Compound	Space group	Case	Functional	Remark	ω_max(Γ) [cm⁻¹]	measured
Cs₂K₂Cd₄AsP₃	Cm	-	CHGNet 0.3.0 (machine-learned potential)	without LO-TO splitting	225	-
InGa₄PSb₄	I4̄	-	PBEsol	without LO-TO splitting	329	-
geikielite (MgTiO₃)	R3̄	-1.5% uniaxial strain along [0001]	PBEsol	without LO-TO splitting	705	unstrained MgTiO3 (R-3): highest zone-centre phonon 714 cm⁻¹ (powder, 293 K, Raman spectroscopy)
CdSnO₃	P2₁/m	-0.75% uniaxial strain along [010]	PBEsol	without LO-TO splitting	654	-
WAlO₄	Cmmm	-4.5% uniaxial strain along [001]	PBEsol	without LO-TO splitting	881	-
Y₂Rh₆BC	Fm3̄m	-	MACE-MPA-0 (machine-learned potential)	without LO-TO splitting	517	-
LiSO₃F	C2/m	+1.5% biaxial strain in the (001) plane, other dimensions held	CHGNet 0.3.0+D3(BJ) (machine-learned potential)	without LO-TO splitting	1254	-
kotulskite (PdTe)	-	+0.5% biaxial strain in the (0001) plane	HSE06	without LO-TO splitting	184	-
GdCu₂In	Fm3̄m	-	r²SCAN	without LO-TO splitting	158	-
MoTaNbC3	P-3m1	-	PBEsol	without LO-TO splitting	685	-
Cs₂Hg₃Pb₂S₈	P1̄	-	r²SCAN	without LO-TO splitting	342	-
BaScPt₂Zn	I4̄m2	-	SevenNet-0 (machine-learned potential)	without LO-TO splitting	199	-
CdZnTe₂	P3m1	-	PBEsol	without LO-TO splitting	190	-
ZnCd4S2Se3	R3m	-1% biaxial strain in the (0001) plane	PET-OMAD-S (machine-learned potential)	without LO-TO splitting	296	-
RhAsSe	P2₁3	-	PBEsol	without LO-TO splitting	277	-
BaCa₃S₄	P4/mmm	-	SevenNet-l3i5+D3(BJ) (machine-learned potential)	without LO-TO splitting	286	-
CsSbCl₆	R3̄	+2.4% biaxial strain in the (0001) plane, other dimensions held	r²SCAN	without LO-TO splitting	321	-
ZnPbBi2	I-42d	on the lattice of ZnSnBi2	r²SCAN	without LO-TO splitting	181	-
Fe₆AlGaSi₄	I4/mmm	+3% uniaxial strain along [001]	r²SCAN	without LO-TO splitting	433	-
EuC2	I4/mmm	+3% biaxial strain in the (001) plane	PBEsol	without LO-TO splitting	1748	unstrained EuC2 (C2/c): highest zone-centre phonon 1837 cm⁻¹ (powder, Raman)
D019 Fe₃Ga	-	+0.8% biaxial strain in the (10-10) plane	r²SCAN	without LO-TO splitting	308	-
CdSe	Fm3̄m	+2% biaxial strain in the (001) plane	HSE12	without LO-TO splitting	110	unstrained CdSe (P63mc): zone-centre TO phonon 170 cm⁻¹
Be₂ZnSe₃	Cc	+1.2% biaxial strain in the (001) plane	PBEsol	without LO-TO splitting	523	-
LiScPb₂O₆	R3	+0.8% uniaxial strain along [11-20]	PBEsol	without LO-TO splitting	567	-
KZn₂InSe₄	I222	-	HSE06	without LO-TO splitting	321	-
Sc₂Ag₃	I4/mmm	-	PET-OMat-S (machine-learned potential)	without LO-TO splitting	207	-
Al₄BNAs₄	R3m	-	PET-OMat-S (machine-learned potential)	without LO-TO splitting	674	-
NbZrC	P3m1	-	PBEsol	without LO-TO splitting	594	-
Li₉NTe₃	Pm3̄m	-	PBEsol	without LO-TO splitting	500	-
InVO4	Cmcm	-	PET-OMAD-S (machine-learned potential)	without LO-TO splitting	922	highest zone-centre phonon 918 cm⁻¹ (Raman)
chalcopyrite AgGaS2	I-42d	+3% biaxial strain in the (110) plane, other dimensions held	r²SCAN	without LO-TO splitting	334	unstrained AgGaS2 (I-42d): highest zone-centre phonon 368 cm⁻¹ (a transverse E mode)
SrPdH₄	Immm	+4.5% shear strain between [001] and [100]	r²SCAN	without LO-TO splitting	1963	-